Calculated properties

Formula  Symmetry  System  measured  Method  V/N [Å^3/atom]
BaZnO$_2$  P3$_1$21, #152  under biaxial strain of -1.6% in the (10$\bar{1}$0) plane  unstrained BaZnO2 (P3121): volume 16.84 Å³/atom (diffraction)  PET-MAD-S 1.6 (machine-learned potential)  16.5
C$_5$H$_5$BO$_4$  P2$_1$/c, #14  under biaxial strain of +2.4% in the (001) plane  unstrained C5H5BO4 (P21/c): volume 10.04 Å³/atom (100 K, diffraction)  r²SCAN+D3(BJ)  9.8
Ta$_2$Re$_4$W  C2/m, #12  -  -  DFT (PBEsol)  15.5
Zn$_2$Hg$_2$SSe$_3$  P3m1, #156  under biaxial strain of +0.8% in the (0001) plane  -  Stillinger-Weber (force field)  24.9
bromoform (CHBr$_3$)  P6$_3$, #173  -  -  MACE-MPA-0+D3(BJ) (machine-learned potential)  26.5
SnGeSTe  Pm, #6  uniaxial strain ε = +1.5% along [010]  -  rev-vdW-DF2  26.6
La$_5$Cd$_2$Sn  I4/mcm, #140  under biaxial strain of -2.4% in the (001) plane  -  HSE06 hybrid DFT  32.4
In$_2$NP  P3m1, #156  ordered, space group P3m1, 38% unlike pairs  -  r2SCAN meta-GGA  20.4
Hf$_3$CdC$_2$  P6$_3$/mmc, #194  under biaxial strain of +0.8% in the (11$\bar{2}$0) plane  -  r2SCAN meta-GGA  16.0
C$_6$H$_8$N$_2$O$_2$  P2$_1$/c, #14  under 0.5 GPa  C6H8N2O2 (P21/c) at ambient pressure: volume 9.13 Å³/atom (100 K, diffraction)  r²SCAN+D3(BJ)  8.2
Fe$_3$Ni  Cmmm, #65  -  -  MS0  11.3
Si$_5$CSn$_4$  R3m, #160  -  -  r2SCAN meta-GGA  23.5
WFeNi6  P4/mmm  at 2.5 GPa  -  r2SCAN meta-GGA  11.1
Mn$_2$Pt$_2$Ni$_7$  C2/m, #12  -  -  DFT (PBEsol)  11.7
C$_4$H$_8$N$_{10}$S$_8$  P$\bar{1}$, #2  -  -  vdW-DF2  14.6
ZrFe$_2$Ge  Fm$\bar{3}$m, #225  -  -  r2SCAN meta-GGA  13.3
C$_5$H$_{11}$NO$_5$  Cc, #9  -  volume 8.36 Å³/atom (122 K, diffraction)  rVV10  8.2
LaFe$_2$Ge  P6$_3$/mmc, #194  -  -  optPBE-vdW  19.3
RhAu8  I4/mmm  -3% uniaxial strain along [001]  -  r2SCAN meta-GGA  17.1
ScPtPd$_2$  P4/mmm, #123  -  -  r²SCAN-L  16.0
GeSb$_2$Te$_4$  R$\bar{3}$m, #166  under biaxial strain of +1.5% in the (0001) plane  -  DFT (PBEsol)  29.2
Ru4FeAl3  P4/mmm  -  -  mBEEF  12.9
Sc$_4$C$_3$  I$\bar{4}$3d, #220  under biaxial strain of -2.4% in the (110) plane  -  DFT (PBEsol)  12.6
InGa$_2$TeSe$_2$  P3m1, #156  under 0.5 GPa  -  HSE06+D3  27.9